First-principles data

Zr on the Ta site in TaVPd₆ (space group P4/mmm, #123) (site fraction 1/4) was studied in GGA-PBEsol (remark: doubtful: the average over energy may be far from the value at the Fermi level itself, and can even change the other way), where its spin polarization near the Fermi level equals 82.42 %.
Li substituting for Ni in NiWO4 (space group P2/c) (1 in 4) was studied in r²SCAN (remark: not the ground state; doubtful: two programs disagree under PBEsol), where its substitution energy E_sub equals -0.64 eV.
Within WC, a (001)-oriented RhIn₄ surface (space group P4/mmm, #123) (t_film = 6.0 Å) is found to have a mean density of states in a window of roughly ±0.2 eV centred on E_F of 1.011 states/eV per atom.
a (10-10)-oriented ScTiNi surface (space group P-62m, #189) (t_film = 9.1 Å) was studied in r²SCAN (remark: doubtful: it includes the strain energy of another functional's geometry), where its E_surf equals 2.12 J/m2.
Measurements on CaF2 (Fm-3m) find a band gap of 12.0 eV. CaF₂ (space group P4₂/mnm, #136) was studied in GAM, where its computed electronic band gap equals 6.58 eV.
Nb on the Si site in stannite-type Cu₂ZnSiTe₄ (site fraction 1/4) was studied in GGA-PBEsol (remark: doubtful: the moment doesn't fit the electron count, so bands are partly filled on this k-mesh), where its total spin magnetic moment of the cell equals 0.778 μB and its highest spin magnetic moment among all atomic sites equals 0.596 μB.
a (10-11)-oriented Ru₂Pt₃ surface (space group R-3m, #166) (t_film = 4.7 Å) was studied in r²SCAN, where its E_surf equals 2.35 J/m2.
Within HSE, a (010)-oriented NbPtGe surface (space group Pnma, #62) (t_film = 5.9 Å) is found to have an E_vac − E_F of 4.49 eV.
Within HSE, a (11-20)-oriented ZnHfN₂ surface (space group P3m1, #156) (t_film = 9.7 Å) is found to have a computed electronic band gap of 3.12 eV.
A (001) film of Ca₂PtAs₂ (thickness ≈ 10 Å, indices referred to the ordered cell, P substituted for the outermost As) was studied in GGA-PBEsol, where its E_vac − E_F equals 4.09 eV.
a (11-20)-oriented Mg₂PbS₃ surface (space group P-3m1, #164) (t_film = 7.6 Å) was studied in WC, where its valence band maximum below the vacuum level equals 5.05 eV.
Within r²SCAN, CdInPSe (space group R3m, #160) is found to have a formation energy of -0.55 eV per atom.
Within HSE12s, a (10-10)-oriented Ca₂RhAl₃ surface (space group P6₃/mmc, #194) (t_film = 4.8 Å) (remark: doubtful: it includes the strain energy of another functional's geometry) is found to have an E_surf of 0.95 J/m2.
Within r²SCAN, Bi on the Se site in stannite Ag₂CdSnSe₄ (site fraction 1/20) is found to have a unit cell dimension a of 6.012 Å, a c-axis length of 12.52 Å, a ⟨d_NN⟩ (dopant site, 4-fold coordination) of 2.882 Å and a volumetric strain based on volume per atom of 0.880 %.
Pb substituting for In in La4InTe3 (space group I4/mmm) (1 in 4) was studied in HSE, where its mean density of states in a window of roughly ±0.4 eV centred on E_F equals 0.346 states/eV per atom.
Within HSE, a neutral Cd vacancy (site 1 of 2) in MgCdS2 (space group R3m) (32-atom cell, from the pure elements) (remark: doubtful: it includes the strain energy of another functional's geometry) is found to have a defect formation energy of 4.90 eV.